Simulation summary

With HSE06, we obtain for beta-lithium beryllium silicate a calculated band-gap energy of 8.0 eV. With HSE06, we obtain for LaTeF (P6<sub>3</sub>/mmc, hexagonal) a calculated band-gap energy of 1.6 eV. With G0W0 with spin-orbit coupling, we obtain for SiSeS (C2/m, monoclinic) a calculated band-gap energy of 4.1 eV. With HSE06, we obtain for Ba<sub>2</sub>SrO<sub>3</sub> (Immm, orthorhombic) a calculated band-gap energy of 3.5 eV. Calculations on Ga4SnSb2Se (I-42m) with r²SCAN+rVV10 yield a calculated band-gap energy of 0.3 eV. With PBEsol, we obtain for pilsenite (Bi<sub>4</sub>Te<sub>3</sub>) a calculated band-gap energy of 0.0 eV. With HSE06, we obtain for Ce<sub>7</sub>ZrO<sub>16</sub> (P4/mmm, tetragonal) a calculated band-gap energy of 3.4 eV. Calculations on Ba<sub>3</sub>O<sub>2</sub> (I4<sub>1</sub>md, tetragonal) with r²SCAN+rVV10 yield a calculated band-gap energy of 0.0 eV. With r²SCAN+rVV10, we obtain for Ag<sub>2</sub>HgSiSe<sub>3</sub>S (Cm, monoclinic) a calculated band-gap energy of 0.6 eV. Calculations on Ca<sub>3</sub>Au (Pm-3m, cubic) with r2SCAN yield a calculated band-gap energy of 0.0 eV. Calculations on Ba<sub>8</sub>Bi<sub>4</sub>O<sub>3</sub> (C2, monoclinic) with HSE06 yield a calculated band-gap energy of 0.3 eV. With r²SCAN+rVV10, we obtain for YSF (P63/mmc) a calculated band-gap energy of 3.0 eV. Calculations on Cu<sub>2</sub>ZnSnSeS<sub>3</sub> (Cm, monoclinic) with r2SCAN yield a calculated band-gap energy of 0.2 eV. With HSE06, we obtain for BaPb<sub>3</sub>Te<sub>4</sub> (Cmmm, orthorhombic) a calculated band-gap energy of 1.5 eV. Calculations on Ga<sub>2</sub>SiSe (I-42d, tetragonal) with HSE06 yield a calculated band-gap energy of 1.8 eV. With HSE06, we obtain for MnAs<sub>2</sub>O<sub>6</sub> (P-31m, trigonal) a calculated band-gap energy of 3.6 eV. As measured, Y3GaO6 (Cmc21) has a band gap of 5.49 eV (powder, UV-visible absorption). With TASK, we obtain for Y<sub>3</sub>GaO<sub>6</sub> (Cmc2<sub>1</sub>, orthorhombic) a calculated band-gap energy of 5.6 eV. With HSE06, we obtain for NaMgScWO6 (P21) a calculated band-gap energy of 5.1 eV. With HSE06+D3, we obtain for AsO2 (Pnma) a calculated band-gap energy of 5.6 eV. With r²SCAN+U, we obtain for SrCr3(P2O7)2 (P21/c) a calculated band-gap energy of 1.9 eV. Measurements on SnS2 (P-3m1) find a band gap of 2.21 eV (CdI2 type, indirect, optical absorption). Calculations on 2H-tin(IV) sulfide with DD-r²SCANH with spin-orbit coupling yield a calculated band-gap energy of 2.6 eV. Calculations on GaCrTeO<sub>6</sub> (P4<sub>2</sub>nm, tetragonal) with HSE06 yield a calculated band-gap energy of 3.5 eV. With HSE06, we obtain for MgGaAlTe4 (I-4) a calculated band-gap energy of 2.2 eV. In experiments on La4Ti3O12 (R-3), the band gap is 3.9 eV (powder, diffuse reflectance). Calculations on La<sub>4</sub>Ti<sub>3</sub>O<sub>12</sub> (R-3, rhombohedral) with DD-RSH-CAM with spin-orbit coupling yield a calculated band-gap energy of 5.5 eV. With HSE06, we obtain for Sr<sub>3</sub>Ga<sub>2</sub>O<sub>6</sub> (Pbcn, orthorhombic) a calculated band-gap energy of 4.1 eV. With HSE06+D3, we obtain for AgMg<sub>2</sub>AlS<sub>4</sub> (I-42m, tetragonal) a calculated band-gap energy of 3.7 eV. With TASK, we obtain for AgCdInS<sub>3</sub> (Cm, monoclinic) a calculated band-gap energy of 1.5 eV. With DD-r²SCANH with spin-orbit coupling, we obtain for MgHg2Se2S (Cmc21) a calculated band-gap energy of 1.4 eV. With r2SCAN, we obtain for Pd<sub>8</sub>In<sub>2</sub>As (P4/mmm, tetragonal) a calculated band-gap energy of 0.0 eV. With HSE06, we obtain for chalcopyrite MgSnP<sub>2</sub> a calculated band-gap energy of 2.1 eV. With DD-RSH-CAM with spin-orbit coupling, we obtain for CaYAlO<sub>4</sub> (calcium yttrium aluminate) (I4mm, tetragonal) a calculated band-gap energy of 6.6 eV. With DD-r²SCANH, we obtain for beta-aluminium titanate a calculated band-gap energy of 5.9 eV.